First-principles data

[PBEsol] Hf2FeNi9 in P4/mmm: formation energy per atom = -0.35 eV atom⁻¹
[EAM (force field)] Co7Al in Fm-3m, +1.6% biaxial strain in the (001) plane: ΔE vs. the undeformed cell = 1.865 meV/atom, direction-averaged in-plane stress σip (positive for tension) = 1.489 GPa
[r2SCAN] kesterite Cu₂ZnGeTe₄, +1.5% uniaxial strain along [001], other dimensions held: ΔE vs. the undeformed cell = 1.356 meV/atom, uniaxial stress (tension positive) = 1.115 GPa
[MACE-MPA-0 (machine-learned potential)] monoclinic Zn₂GeAs₃ in No. 8: bulk elastic modulus = 55 GPa
[PBEsol+D3(BJ)] monoclinic ZnSiPBi in No. 9: formation energy per atom = 0.04 eV atom⁻¹
[rMS-RPBEl] rhombohedral CaInSbSe in No. 160: volume per atom = 37.2 Å3/atom
[HSE06+D3(BJ)] monoclinic C₇H₁₁NO₄ in No. 4, at 4 GPa: volume per atom = 6.9 Å3/atom [experimental value: C7H11NO4 (P21) at ambient pressure: volume 8.09 Å³/atom (100 K, diffraction)]
[vdW-DF-cx] monoclinic RbLiCuAs (rubidium lithium copper arsenide) in No. 11, +2% biaxial strain in the (001) plane: calculated band gap Eg = 0.60 eV
[MACE-MPA-0 (machine-learned potential)] trigonal Co-Au-Cu-Sn compound CoAuCu₄Sn₆ in No. 164: formation energy per atom = -0.05 eV atom⁻¹
[PBEsol+DMFT] tetragonal Fe-Pd-Ga compound FePd₂Ga in No. 123: calculated band gap Eg = 0.00 eV
[r2SCAN] tetragonal Nb₃Si₂ (niobium silicide) in No. 127, -2% biaxial strain in the (110) plane: cell length a = 6.707 Å, unit-cell parameter c = 3.433 Å, density = 7.206 g/cc, average nearest-neighbor distance = 2.512 Å, minimum distance from Si to its nearest neighbors = 2.369 Å, maximum distance from Si to its first-shell neighbors = 2.670 Å
[HISS] cubic Sr₂AlNbO₆ (strontium aluminum niobium oxide) in No. 225, +1.5% biaxial strain in the (111) plane (remark: doubtful: the result may have an error that comes from the set-up or the analysis): effective mass of electrons = 0.89 m_0
[B1WC] monoclinic Ac₄SiGeI₄ in No. 10, +1.2% biaxial strain in the (001) plane: calculated minimum vertical band gap = 1.049 eV
[B1WC] rhombohedral TiSHCl in No. 160, +1.6% biaxial strain in the (0001) plane, other dimensions held: calculated band gap Eg = 2.19 eV
[SCAN] tetragonal Cd₂B₂SiO₇ in No. 113: calculated minimum vertical band gap = 3.784 eV
[rev-vdW-DF2] monoclinic MgGeO₃ in No. 11, -3% uniaxial strain along [010]: hole effective mass mh* harmonically averaged over directions = 3.625 m_0, ΔE vs. the undeformed cell = 10.23 meV/atom, uniaxial stress (tension positive) = -8.845 GPa
[PBEsol] Ba6Re2N6O in R-3: cell length a = 8.050 Å, unit-cell parameter c = 17.09 Å, density = 6.732 g/cc, average nearest-neighbor distance = 2.220 Å
[PET-OMat-S (machine-learned potential)] tetragonal V-W compound VW₈ in No. 139: formation energy per atom = -0.04 eV atom⁻¹
[PBEsol] CeMnNiGe2 in I-4m2 (remark: doubtful: the average over energy may be far from the value at the Fermi level itself, and can even change the other way): electronic DOS in a window of about ±0.2 eV centered on the Fermi energy = 1.492 states/eV per atom, spin polarization near EF = 20.52 %
[r2SCAN] tetragonal BaMgO₂ (barium magnesium oxide) in No. 129: effective mass of electrons = 0.52 m_0
[LDA] orthorhombic V-Pd-Pt compound VPdPt in No. 42 (remark: doubtful: it includes the strain energy of another functional's geometry): configurational energy (Pmmm ordering taken as zero) = -4.638 meV/atom
[PBEsol] MgZn6Se5Te2 in R3m, -1.6% biaxial strain in the (0001) plane (remark: doubtful: the gap is so narrow that the bands may be crossed or inverted): calculated minimum vertical band gap = 0.113 eV
[SevenNet-0 (machine-learned potential)] tetragonal Fe-Pt-Ag compound FePt₂Ag in No. 123 (remark: without LO-TO splitting): highest phonon wavenumber at q = 0 (without LO–TO splitting) = 238 cm-1
[r2SCAN] tetragonal Nb₄Ru₃PtSi₈ (niobium ruthenium platinum silicide) in No. 121: density = 7.562 g/cc, average nearest-neighbor distance = 2.553 Å, cell length a = 5.313 Å, unit-cell parameter c = 17.03 Å, average distance from the Ru site to its 8 nearest neighbors = 2.538 Å